Within LDA, zirconium tetrachloride (P2/c, No. 13) (biaxially strained by +0.75% in the (010) plane) is found to have a volume of 25.0 Å³/atom. Measurements on unstrained ZrCl4 (P2/c) find a volume of 27.82 Å³/atom (diffraction).
WTeMo2O12 (P4, No. 75) (biaxially strained by -1.5% in the (100) plane) was studied in r2SCAN, where its volume equals 12.9 Å³/atom.